[MACE-MPA-0 (machine-learned potential)] sidorenkite (Na3MnCPO7), uniaxial strain ∥ [001]: -1%: strain energy = 0.356 meV atom⁻¹, uniaxial tensile stress (negative in compression) = -0.899 GPa
[rev-vdW-DF2] ReNbTe4 (space group P3m1): magnetic moment = 0.1 μB/atom
[LAK] triphylite (lithium iron(II) phosphate), (001)-plane biaxial strain: +1%: largest local magnetic moment (spin contribution) = 3.681 μ_B; vs expt.: unstrained LiFePO4 (olivine, orthorhombic, Pnma): ordered moment 4.09 μB (for Fe, quoted from earlier work)
[PBE+D3(BJ)] AsF5 (arsenic(V) fluoride) (space group I4/m): unit-cell edge length a = 6.533 Å, unit-cell edge length c = 3.856 Å, density ρ = 3.429 g/cm³, mean nearest-neighbour (NN) spacing = 1.762 Å, min. F–1NN distance = 1.728 Å, longest F–X distance (X = first-shell neighbor) = 1.928 Å
[GFN1-xTB (tight binding)] rock-salt TiN (space group Fm-3m), -0.75% biaxial strain in the (110) plane: average volume per atom = 9 Å³/atom; vs expt.: unstrained TiN (Fm-3m): volume 9.49 Å³/atom (diffraction)
[PET-OMat-S (machine-learned potential)] AgMnAs (space group P4/nmm): average volume per atom = 17 Å³/atom
[PET-MAD-S 1.6 (machine-learned potential)] tetragonal potassium hexabromostannate(IV) (space group P4/mnc): average volume per atom = 33 Å³/atom
[DFT-PBEsol] AuAgSn8 (space group C222), (001)-plane biaxial strain: -1.5%: unit-cell edge length a = 6.408 Å, unit-cell edge length b = 11.51 Å, unit-cell edge length c = 6.667 Å, density ρ = 8.472 g/cm³, mean nearest-neighbour (NN) spacing = 2.857 Å, min. Ag–1NN distance = 2.860 Å
[mBJ] perovskite magnesium metagermanate, +3% strain along the [001] axis, no transverse cell relaxation: hole effective mass (harmonic mean over directions) = 1.880 mₑ
[rev-vdW-DF2] AuGaNI (space group R3m): E_form = 0.1 eV atom⁻¹
[SevenNet-0+D3(BJ) (machine-learned potential)] TiSiO4 (titanium orthosilicate) (space group F-43m): bulk elastic modulus = 119 GPa
[PBE+D3(BJ)] zinc-blende ZnSe (space group F-43m), +3% biaxial strain in the (111) plane, other dimensions held: computed energy band gap = 1.0 eV; vs expt.: unstrained ZnSe (zincblende, F-43m): band gap 2.71 eV (300 K)
[DFT-r2SCAN] HfTiSe4 (space group R-3m), under an applied pressure of 6 GPa: unit-cell edge length a = 4.835 Å, unit-cell edge length c = 17.32 Å, density ρ = 7.701 g/cm³, mean nearest-neighbour (NN) spacing = 2.574 Å, average distance from the Ti site to its 8 nearest neighbors = 2.728 Å
[DFT-PBE] TaNbC2 (space group P4/mmm): E_form = -0.6 eV atom⁻¹
[MACE-MPA-0 (machine-learned potential)] Ca3Hf3Al2C2 (space group P-4m2), uniaxial strain ∥ [110]: -0.5%: average volume per atom = 20 Å³/atom
[DFT-PBE] AlGaN2 (space group R-3m): static dielectric constant = 35
[PET-MAD-S 1.6+D3(BJ) (machine-learned potential)] Sb2Te3 (space group R-3m), +2% biaxial strain in the (0001) plane: wavenumber of the lowest-lying optical phonon at the Brillouin zone centre (negative if imaginary) = 50.28 cm^-1
[DFT-PBE] Ru2CoNiSi8 (space group P2/m), under an applied pressure of 6 GPa: longest Si–X distance (X = first-shell neighbor) = 2.761 Å, volumetric change = -3.409 %
[WC] Fe3NiB4 (space group Pm), (010)-plane biaxial strain: +2.4%: density of states within about 0.2 eV of the Fermi energy = 0.578 states/eV per atom, near-E_F spin polarization = -51.95 %, largest local magnetic moment (spin contribution) = 1.138 μ_B
[DFT-r2SCAN] Lu3CrPbO8 (space group Cmcm): magnetic moment = 0.1 μB/atom
[LDA+U] ferric orthophosphate-II, ferromagnetic configuration: magnetic moment = 0.8 μB/atom
[DFT-PBE] Na2SeO (space group P6_3mc): E_form = -0.9 eV atom⁻¹
[MACE-MPA-0 (machine-learned potential)] CaCu5-type LaCo5, (0001)-plane biaxial strain: +0.75%: strain energy = 0.746 meV atom⁻¹, mean in-plane stress (negative in compression) = 1.079 GPa
[GFN1-xTB (tight binding)] CuPt-ordered GaAlAs2 (space group R3m), (0001)-plane biaxial strain: +2.4%: average volume per atom = 24 Å³/atom
[DFT-PBE] MnZn3 (space group P-6m2) (remark: not the ground state): density of states within about 0.2 eV of the Fermi energy = 0.592 states/eV per atom, Fermi velocity averaged over the Fermi surface = 4.164 10⁵ m/s, near-E_F spin polarization = -12.85 %, largest local magnetic moment (spin contribution) = 2.500 μ_B, relative energy vs. the P63/mmc polymorph = 76.29 meV atom⁻¹; vs expt.: MnZn3 (α): ordered moment 2.5 μB (for Mn, neutron diffraction)
[DFT-PBE] Zr2TiSiO8 (space group Cmmm): E_form = -3.0 eV atom⁻¹
[LAK] Ba2ZrSnO6 (space group P4/mmm): computed smallest direct gap = 4.346 eV; vs expt.: BaZr0.5Sn0.5O3 (alloy, Pm-3m): band gap 4.2 eV (UV-vis diffuse reflectance at room temperature)
[DFT-PBE] InGa3N4 (space group Pm), uniaxial strain ∥ [010]: +1% (remark: doubtful): static dielectric constant = 13
[PBE0@PBE] cubic rubidium niobate, lattice parameters set to KNbO3 values: computed smallest direct gap = 4.501 eV
[DFT-PBEsol] K4PtNiH4 (space group P4/mmm), -1% uniaxial strain along [110]: mean transverse strain ε_trans = 0.168 %
[SCAN] In3GaAl2N6 (space group P3m1), ordered, space group P3m1, 12% unlike pairs: computed energy band gap = 0.6 eV
[DFT-PBEsol] WMoN2 (space group Imm2), (010)-plane biaxial strain: +1.6%: computed energy band gap = 0.0 eV